Calculated properties

DFT-PBE run on Rb4FeBi2 (space group No. 194) finished: net magnetization = 0.5 μB per atom
PET-OMat-S (machine-learned potential) run on SrCu2O3 (space group No. 65), at 3 GPa finished: lowest zone-centre optic mode frequency (negative when imaginary) = 104.2 1/cm
DFT-HSE06 run on Fe2SbTe (space group P-6m2), +1.6% uniaxial strain along [0001], other dimensions held finished: net magnetization = 1.1 μB per atom
DFT-PBEsol run on ZrSnSe4, sheet finished: work function Φ = 5.8 eV
TPSS run on cubic PbTiO3 (space group Pm-3m) finished: bulk modulus B = 189 GPa; vs expt.: PbTiO3 (tetragonal perovskite, P4mm): bulk modulus = 88 GPa (single crystal, Brillouin light scattering)
DFT-PBE run on W2MoSi6 (space group No. 12), -4.5% biaxial strain in the (001) plane, other dimensions held finished: electronic density of states near the Fermi level (within about 0.2 eV) = 0.092 states/eV per atom, E_strained − E_unstrained = 108.8 meV per atom, mean in-plane stress σ∥ (positive = tensile) = -31.46 GPa
DFT-PBEsol run on LiTaO3 (space group No. 62) finished: cell volume per atom = 10 Å3/atom; vs expt.: LiTaO3 (R3c): volume = 10.56 Å³/atom (diffraction)
DFT-PBEsol run on Co6Pd (space group P-3m1), +1.5% biaxial strain in the (0001) plane finished: cell volume per atom = 11 Å3/atom
GFN1-xTB (tight binding) run on 2H-WSe2, -0.75% biaxial strain in the (0001) plane finished: effective mass of electrons = 0.52 m0
DFT-PBE run on RbAu3Se2 (space group No. 164) finished: lowest zone-centre optic mode frequency (negative when imaginary) = 25.49 1/cm, average ε∞ = 5.659, polarization-averaged long-wavelength refractive index = 2.379, ne − no = -0.440
DFT (LDA) run on In2NiAg2Cu7 (space group No. 25) finished: cell volume per atom = 13 Å3/atom
DFT-PBEsol run on W2S3Se, isolated sheet, +4% biaxial strain in its plane finished: effective mass of electrons = 0.27 m0
PBE+D3(BJ) run on CdZnSe2 (space group No. 156) finished: theoretical electronic band gap = 0.6 eV; vs expt.: CdZnSe2 (alloy, F-43m): band gap = 2.1 eV (experimental value quoted from Adachi's 2009 compilation)
PBE+D3(BJ) run on SnPtS4 (space group No. 12), +3% uniaxial strain along [001], other dimensions held finished: directionally averaged hole effective mass (harmonic mean) = 0.860 m0, E_strained − E_unstrained = 8.440 meV per atom, σ_uniaxial (tensile > 0) = 4.334 GPa
DFT-PBE run on Zn2SSe (space group R3m), at 3 GPa finished: theoretical minimum vertical band gap = 1.506 eV
GW (G0W0 from PBE) run on ZrSiC2 (space group P3m1) finished: theoretical electronic band gap = 1.6 eV
PET-OMat-S (machine-learned potential) run on Cr2Cu2C (space group P4/mmm) (remark: not the ground state) finished: bulk modulus B = 141 GPa
r²SCAN+rVV10 run on Hf4S2Se3Te3 (space group No. 156) finished: enthalpy of formation = -1.2 eV per atom
DFT-r2SCAN run on Hf3TaS3Se5, isolated sheet, +2% biaxial strain in its plane finished: work function Φ = 5.0 eV
DFT-PBEsol run on Fe4Co3Ni (space group Cmmm) finished: a-axis lattice constant = 5.810 Å, ρ_calc = 8.598 g/cc, mean nearest-neighbor separation = 2.423 Å, d_min(Fe–first shell) = 2.414 Å
DFT-PBE run on PtPdNi2Si4 (space group No. 6), +2% biaxial strain in the (001) plane, other dimensions held finished: mean nearest-neighbor separation = 2.385 Å, d_min(Pd–first shell) = 2.383 Å, maximum first-shell Pd–neighbour separation r_max = 2.871 Å
DFT-PBEsol run on hexagonal close-packed Ag (remark: without LO-TO splitting) finished: maximum zone-center phonon frequency (no LO-TO splitting) = 178 1/cm
SevenNet-l3i5 (machine-learned potential) run on Cd6SiGeO2 (space group No. 44) finished: cell volume per atom = 19 Å3/atom
GFN1-xTB (tight binding) run on Ga6P4SbAs (space group No. 6) finished: bulk modulus B = 65 GPa